DFT results

With r2SCAN meta-GGA, we obtain for TiPd2Ag4 (C2/m) (at 20 GPa) an a of 9.029 Å, a b-axis length of 3.699 Å, a c-axis lattice parameter of 6.148 Å, a density of 11.26 g/cm^3, an average nearest-neighbor distance ⟨d_NN⟩ of 2.647 Å and a distance from titanium to the closest atom in its first coordination shell of 2.615 Å.

With GGA-PBEsol, we obtain for NaSbF6 (Fm-3m) an a of 8.382 Å, a density of 2.918 g/cm^3 and an average nearest-neighbor distance ⟨d_NN⟩ of 1.952 Å. When it is measured, a = 8.203 Å.

Calculations on Bi4SnTe4 (C2/m) with r2SCAN meta-GGA yield an a of 14.99 Å, a b-axis length of 4.463 Å, a c-axis lattice parameter of 11.06 Å, a density of 7.570 g/cm^3, an average nearest-neighbor distance ⟨d_NN⟩ of 3.044 Å and a ∠(a, c) of the conventional cell of 119.7 deg. In the lab, Bi4SnTe4 (trigonal) shows a density of 8.055 g/cm³ (calculated from X-ray lattice parameters).

With r2SCAN meta-GGA, we obtain for RhNiAgIn3 (Amm2) (-1% biaxial strain in the (001) plane) an a of 3.164 Å, a b-axis length of 4.565 Å, a c-axis lattice parameter of 14.06 Å, a density of 10.04 g/cm^3, an average nearest-neighbor distance ⟨d_NN⟩ of 2.735 Å and a distance from nickel to the closest atom in its first coordination shell of 2.666 Å.